Computed values

According to PET-MAD-S 1.6+D3(BJ) (machine-learned potential), CsNa2TaSe4 [No. 121] has a lowest ω_opt(Γ) (< 0 if imaginary) of 37.64 cm⁻¹. According to HSE06+D3, niobium oxide dichloride [No. 12] has a volume of 20.4 A^3/atom. According to WC, Sr2Cd3ZnGa4 [No. 115] (remark: doubtful: it includes the strain energy of another functional's geometry) has a formation enthalpy of -0.37 eV/atom. According to MS1, C4H10Cl2N10Zn [No. 15] (+1.2% biaxial strain in the (001) plane) has a theoretical E_g^dir of 4.824 eV. According to r2SCAN, γ-MgH2 [Pbcn] (+1.6% uniaxial strain along [010], other dimensions held) has a theoretical E_g^dir of 4.512 eV. According to HSE06+D3, C8H7NSe2 [No. 4] has a theoretical density of 2.038 g/cc, an average nearest-neighbor distance of 1.189 Å, a unit cell dimension a of 4.123 Å, a b-axis length of 7.245 Å, a unit-cell edge length c of 15.02 Å and a conventional-cell β of 88.03 °. According to rVV10, CH3F [No. 14] (remark: doubtful) has an orientationally averaged effective hole mass (harmonic average) of 2.887 m_0. At the HSE06 level, Y4SeO2 [No. 166] shows a theoretical electronic band gap of 0.00 eV. According to r2SCAN, Hf5TaAg2 [P-4m2] (-2.4% uniaxial strain along [001]) has a volume of 19.7 A^3/atom. At the RPA@PBEsol level, Co2WAl2 [No. 139] (remark: doubtful: it includes the strain energy of another functional's geometry) shows a formation enthalpy of 0.32 eV/atom. According to PET-OMat-S (machine-learned potential), Mn3FeCo4 [P4/mmm] has a Voigt–Reuss–Hill shear modulus of 92.76 GPa, a VRH-averaged elastic modulus E of 233.8 GPa, a C11 of 252.4 GPa, a C12 of 119.5 GPa, a C13 of 117.4 GPa and a C33 of 249.1 GPa. According to WC, anatase-type zirconium dioxide (remark: doubtful: it includes the strain energy of another functional's geometry) has a total-energy difference E − E_Pca21 of 37.49 meV per atom. At the r2SCAN level, VMn [No. 74] shows a volume of 11.7 A^3/atom. Measurements on VMn (Pm-3m) find a volume of 12.19 Å³/atom (diffraction). At the PBEsol+DMFT level, MgZrIrCo [No. 215] shows a long-time d-shell moment in the paramagnet (maximum over sites) of 0.475 μB, a maximum instantaneous local moment of a d shell of 1.460 μB and an effective mass enhancement of 1.898. According to PBEsol+DMFT, FeCuGa2 [No. 123] (+2.4% uniaxial strain along [001], other dimensions held) has a long-time d-shell moment in the paramagnet (maximum over sites) of 1.201 μB, a maximum instantaneous local moment of a d shell of 1.978 μB and an effective mass enhancement of 3.096. According to HSE06, FeCr2Te4 [No. 12] has a theoretical electronic band gap of 0.00 eV.